* magnesium bromide (P63/mmc): PET-OMat-S (machine-learned potential) bulk elastic modulus 28 GPa
* CoSi (P63/mmc): DFT-PBEsol bulk elastic modulus 199 GPa [lab value: CoSi (P213): bulk modulus = 207 GPa]
* CoNi2Cu4 (Imm2): MACE-MPA-0 (machine-learned potential) bulk elastic modulus 154 GPa
* double perovskite ReSr2LiO6 (Fm-3m): MACE-MPA-0 (machine-learned potential) bulk elastic modulus 93 GPa
* Zn2STe (P-4m2): DFT-PBEsol bulk elastic modulus 62 GPa
* body-centered cubic thallium metal: DFT-r2SCAN bulk elastic modulus 33 GPa [lab value: Tl (P63/mmc): bulk modulus = 35.9 GPa (298 K, isothermal)]
* Sn2Fe3Mn3 (P-6m2): MACE-MPA-0 (machine-learned potential) bulk elastic modulus 73 GPa
* lithium aluminum telluride (R-3m): DFT-PBE bulk elastic modulus 37 GPa
* ScSi2TaO8 (I-4m2): MACE-MPA-0+D3(BJ) (machine-learned potential) bulk elastic modulus 215 GPa
* AlCu2Mo (P4/mmm): MACE-MPA-0 (machine-learned potential) bulk elastic modulus 179 GPa
* NiPdCoFe (Pmmm): EAM (force field) bulk elastic modulus 155 GPa
* MnFe2Ni9 (P4/mmm): PET-OMat-S (machine-learned potential) bulk elastic modulus 168 GPa
* AlGa2As3 (I-4m2): GFN1-xTB (tight binding) bulk elastic modulus 59 GPa
* Mo2TiTa (P2/m): EAM (force field) bulk elastic modulus 196 GPa
* Pb6Hg2S3Se5 (Pm): PET-OMAD-S (machine-learned potential) bulk elastic modulus 33 GPa
* L12 In3Sc: DFT-r2SCAN bulk elastic modulus 64 GPa
* InAlPAs (Pmm2), on the lattice of InAlPSb: DFT-PBE bulk elastic modulus 36 GPa
* CdMgS2 (I-42d): DFT-PBEsol bulk elastic modulus 59 GPa
* rock-salt cobalt monohydride: DFT-PBEsol bulk elastic modulus 238 GPa
* Mo2W2S7Se (P3m1): PBE+D3(BJ) bulk elastic modulus 63 GPa
* AlLaBaO4 (I4mm): SevenNet-0 (machine-learned potential) bulk elastic modulus 121 GPa
* Be2Cd2Se3Te (P3m1): DFT-PBEsol bulk elastic modulus 57 GPa
* Co4Ni3 (I4/mmm): MACE-MPA-0 (machine-learned potential) bulk elastic modulus 215 GPa
* Pd2CoFe (Cmmm): EAM (force field) bulk elastic modulus 187 GPa